Simulation summary

Task: estimate the HSE06 result for tetragonal magnesium hexafluorozirconate in P4/mmm, no. 123 (ε_biax = +2.4% in the (001) plane).
Answer: computed smallest direct gap 2.257 eV

Q: What does N12 give for Ga2ScAl3N4P2 in Cm (+2% biaxial strain in the (001) plane, other dimensions held) (remark: doubtful: the gap is so narrow that the bands may be crossed or inverted)?
A: The computed smallest direct gap is 0.126 eV.

Task: estimate the LDA result for monoclinic As4B2GaIn in Cm, no. 8 (under an applied pressure of 10 GPa).
Answer: computed smallest direct gap 0.382 eV

In experiments on unstrained Cu3PSe4 (Pmn21), the band gap is 1.35 eV (optical band gap).
Q: What does evGW0@r2SCAN give for enargite-type copper selenophosphate ([100] axis strained uniaxially by +1%) (remark: doubtful: the result may owe much to the strain of another method's geometry)?
A: The computed smallest direct gap is 0.681 eV.

Q: What does ωB97X give for triclinic C6H17PN2O5 in P-1, no. 2?
A: The computed smallest direct gap is 11.19 eV.

Q: What does r2SCAN give for hexagonal ClHOSr in P63mc, no. 186 (ε_biax = +2.25% in the (11-20) plane)?
A: The computed smallest direct gap is 5.585 eV.

Q: What does HSEsol give for tetragonal AlGeNaSe4 in I-4, no. 82 (constrained to the AgAlGeSe4 lattice)?
A: The computed smallest direct gap is 3.057 eV.

Measurements on unstrained PbSnO3 (Fd-3m) find a band gap of 2.8 eV (powder, UV-vis diffuse reflectance).
Task: estimate the TM result for PbSnO3 in C2/m (+0.75% biaxial strain in the (001) plane).
Answer: computed smallest direct gap 2.217 eV

Task: estimate the DD-RSH-CAM result for monoclinic F3Rn in P21/c, no. 14.
Answer: computed smallest direct gap 7.220 eV

Q: What does HSE06 give for monoclinic Al4As7GaIn3Sb in Pm, no. 6 (ε_biax = +3.6% in the (100) plane)?
A: The computed smallest direct gap is 0.620 eV, the strain energy is 22.60 meV atom⁻¹ and the average in-plane normal stress (+ tensile, − compressive) is 3.848 GPa.

In the lab, SnO2 (P42/mnm) shows a band gap of 3.6 eV (bulk).
Q: What does DD-RSH-CAM give for SnO2 in Ama2?
A: The computed smallest direct gap is 6.169 eV and the median ħω of optical transitions is 12.50 eV.

Task: estimate the HSE06 result for tetragonal Ba4O5Pb in I4, no. 79 (constrained to the Sr4PbO5 lattice).
Answer: computed smallest direct gap 3.463 eV

Task: estimate the HSE06 result for orthorhombic InN4Sc3 in Imm2, no. 44.
Answer: computed smallest direct gap 2.705 eV

Q: What does HSEsol give for tetragonal Cd2Mg3Se6Zn in P-4m2, no. 115?
A: The computed smallest direct gap is 2.415 eV and the hole eff. mass (directional harmonic avg.) is 0.423 mₑ.

Task: estimate the r2SCAN+D3(BJ) result for C6H4ClN3 in Fdd2.
Answer: computed smallest direct gap 3.402 eV

Task: estimate the RS-DDH+SOC result for orthorhombic lead zirconate in Amm2, no. 38 ([100], [010] shear strain component = +4.5%).
Answer: computed smallest direct gap 3.939 eV